Calculated properties

| crystal | symmetry | case | functional | remark | result | measured |
|---|---|---|---|---|---|---|
| AuCoCu₂Sn₄ | P2/m, monoclinic | biaxial ε∥ = -3%, (001) plane | DFT-LDA | - | DOS near EF (about ±0.2 eV) 0.512 states/eV per atom | - |
| CuO | P4/nmm | - | DFT-LDA | - | DOS near EF (about ±0.2 eV) 0.493 states/eV per atom; average Fermi velocity 4.766 10⁵ m/s | - |
| half-Heusler BiLuPt | - | - | rSCAN | - | DOS near EF (about ±0.2 eV) 0.039 states/eV per atom | - |
| Hg₂Pr | P6/mmm, hexagonal | applied [1-100]–[0001] shear of +3.6% | SCAN | not the ground state; doubtful: it relaxed to a cell whose proportions differ from the given one's by over 8% | DOS near EF (about ±0.2 eV) 1.138 states/eV per atom; average Fermi velocity 2.596 10⁵ m/s; spin polarisation near the Fermi level 66.64 %; highest spin magnetic moment among all atomic sites 2.230 μ_B; strain energy -10.45 meV per atom; shear stress component 0.550 GPa | - |
| NRuW | P4/nmm, tetragonal | +2.4% [100] uniaxial strain, lateral dimensions fixed | DFT (PBEsol) | - | DOS near EF (about ±0.2 eV) 0.712 states/eV per atom; strain energy 12.66 meV per atom; tension-positive uniaxial stress 14.33 GPa | - |
| Co₃Mo | Pm-3m, cubic | cell parameters taken from TaCo₃ | DFT (PBEsol) | - | DOS near EF (about ±0.2 eV) 0.834 states/eV per atom; average Fermi velocity 2.361 10⁵ m/s; spin polarisation near the Fermi level -8.65 %; highest spin magnetic moment among all atomic sites 0.269 μ_B | - |
| GeNiRuSi | Pm, monoclinic | biaxial ε∥ = -3%, (001) plane | DFT-LDA | - | DOS near EF (about ±0.2 eV) 0.344 states/eV per atom | - |
| rocksalt chromium nitride | Fm-3m, cubic | - | rSCAN | not the ground state | DOS near EF (about ±0.2 eV) 0.617 states/eV per atom; average Fermi velocity 2.370 10⁵ m/s; spin polarisation near the Fermi level 77.14 %; highest spin magnetic moment among all atomic sites 2.572 μ_B | ordered moment = 2.4 μB (for Cr, in the orthorhombic phase below the Néel point, by neutron diffraction) |
| NiPdSi₂ | P2₁, monoclinic | biaxial ε∥ = +3%, (100) plane | DFT (PBEsol) | - | DOS near EF (about ±0.2 eV) 0.251 states/eV per atom; strain energy 9.910 meV per atom; mean in-plane stress σ∥ (positive = tensile) 3.348 GPa | - |
| C₃Nb₂Ta | Immm, orthorhombic | biaxial ε∥ = +2%, (001) plane | DFT (r2SCAN) | - | DOS near EF (about ±0.2 eV) 0.340 states/eV per atom; strain energy 17.77 meV per atom; mean in-plane stress σ∥ (positive = tensile) 12.42 GPa | - |
| PdPtW | Imm2, orthorhombic | - | DFT (PBE) | - | DOS near EF (about ±0.2 eV) 0.559 states/eV per atom; average Fermi velocity 5.126 10⁵ m/s | - |
| ordered Sn₀.₂Si₀.₃Ge₀.₅ | Cm, monoclinic | biaxial ε∥ = -1.2%, (100) plane | DFT (PBE) | doubtful | DOS near EF (about ±0.2 eV) 0.025 states/eV per atom | - |
| Pb₃Te₄Zn | Cmmm, orthorhombic | cell parameters taken from Cd₃ZnTe₄ | DFT (PBEsol) | - | DOS near EF (about ±0.2 eV) 0.123 states/eV per atom | - |
| Sn2NF4Cl | Pmmm | - | PBE+D3(BJ) | - | DOS near EF (about ±0.2 eV) 0.712 states/eV per atom | - |
| LiCaGa | P-6m2 | -2.4% biaxial strain in the (0001) plane, other dimensions held | DFT-LDA | - | DOS near EF (about ±0.2 eV) 0.903 states/eV per atom | - |
| fluorite-type iridium oxide | - | - | DFT (PBEsol) | - | DOS near EF (about ±0.2 eV) 0.458 states/eV per atom; average Fermi velocity 4.670 10⁵ m/s; relative energy vs. the Pa-3 polymorph 313.6 meV per atom | - |
| Al₃Ni₂Pt | Fmm2, orthorhombic | uniaxial strain ε = -1.2% along [100] | optB88-vdW | - | DOS near EF (about ±0.2 eV) 0.400 states/eV per atom | - |
| C₅Nb₄V | R-3m, rhombohedral | biaxial ε∥ = +2%, (11-20) plane | DFT (r2SCAN) | - | DOS near EF (about ±0.2 eV) 0.413 states/eV per atom | - |
| AlBNSb | P3m1 | - | DFT-LDA | - | DOS near EF (about ±0.2 eV) 0.105 states/eV per atom | - |
| RuPd2Ni3Si3 | Amm2 | +1.5% biaxial strain in the (001) plane | DFT (r2SCAN) | - | DOS near EF (about ±0.2 eV) 0.468 states/eV per atom | - |
| CoRuSi₄ | R-3m, rhombohedral | P = 2 GPa | DFT (PBE) | - | DOS near EF (about ±0.2 eV) 0.353 states/eV per atom | - |
| Ag2CuSb | P3m1 | at 2.5 GPa | DFT (PBEsol) | - | DOS near EF (about ±0.2 eV) 0.347 states/eV per atom | - |
| CoMo₂S₄ | C2/m, monoclinic | - | DFT (PBEsol) | - | DOS near EF (about ±0.2 eV) 0.521 states/eV per atom | - |
| Li₄Mg | C2/m, monoclinic | biaxial ε∥ = +3%, (001) plane | DFT (PBEsol) | - | DOS near EF (about ±0.2 eV) 0.503 states/eV per atom; strain energy 3.559 meV per atom; mean in-plane stress σ∥ (positive = tensile) 1.066 GPa | - |